DFT results

Crystal  Space group  System  Theory  Remark  Result  expt.
C1 N3 Zr4  Pm-3m  -  DFT (PBE)  -  V/N 12.4 Å^3/atom  -
In1 Sb1 Se1 Te2  -  free-standing 2D crystal  DFT (PBE)  doubtful  EA 4.34 eV  -
spinel ZnCr$_{2}$Se$_{4}$  -  -  DFT (PBEsol)  -  magnetic moment per atom 0.86 μB per atom  saturation moment per atom = 0.8571 μB (spinel, 2 K, magnetisation)
Mo2F5  C2/c  -  DFT (PBEsol)  not the ground state  enthalpy of formation -1.74 eV atom⁻¹  -
rutile vanadium(IV) oxide  -  -  LDA+U  -  D(E$_{F}$) 0.528 states/eV per atom; DOS spin polarization near E$_{F}$ 100 %; maximum local spin moment 1.134 Bohr magnetons  -
GeSiO4  Cmmm  +2.4% uniaxial strain along [100]  HSE03  -  calculated smallest direct gap 4.288 eV  -
B1 Pt4 Y1  P6/mmm  with the lattice vectors of YNi$_{4}$B  optB88-vdW  -  calculated energy band gap 0.00 eV  -
γ-ZrH  P42/mmc  -  DFT (PBEsol)  -  V/N 12.7 Å^3/atom  volume = 13.01 Å³/atom (diffraction)
titanium orthosilicate  P2  -  DFT (PBEsol)  doubtful  hole effective mass (harmonic mean over directions) 2.054 m_e  -
zinc-blende boron monophosphide  F-43m  -  DFT-LDA  -  m$_{e}$* 0.31 m_e  electron mass = 0.67 m_e (zincblende, 300 K)
gallium monosulfide  -  free-standing 2D crystal, isotropic in-plane strain of +2.4%  PBE0  -  calculated energy band gap 3.26 eV  -
Al1 In1 O4 Zn1  R3m  -  DFT (PBE)  -  cell parameter a 3.295 angstrom; c 25.96 angstrom; density ρ 5.537 g/cc; mean NN distance 1.969 angstrom; shortest Al–neighbor distance in the first coordination shell 1.894 angstrom; longest Al bond length in the first coordination shell 1.902 angstrom  -
gamma-titanium monohydride  P4$_{2}$/mmc  -2.4% (001) biaxial strain  r2SCAN meta-GGA  doubtful  strain-induced change in total energy 7.645 meV/atom  -
RuCuAl4  P4/nmm  +2% biaxial strain in the (001) plane  DFT (PBE)  without LO-TO splitting  top zone-centre optical mode 332 cm-1  -
MnV2O4  Fd-3m  -  r2SCAN meta-GGA  -  maximum local spin moment 4.355 Bohr magnetons  ordered moment = 4.2 μB (for Mn, roughly, at 5 K, by neutron diffraction, on a powder)
ScIrSi3  I4mm  +4.5% uniaxial strain along [110], other dimensions held  r²SCAN+rVV10  -  electronic density of states near the Fermi level (within about 0.2 eV) 0.283 states/eV per atom  -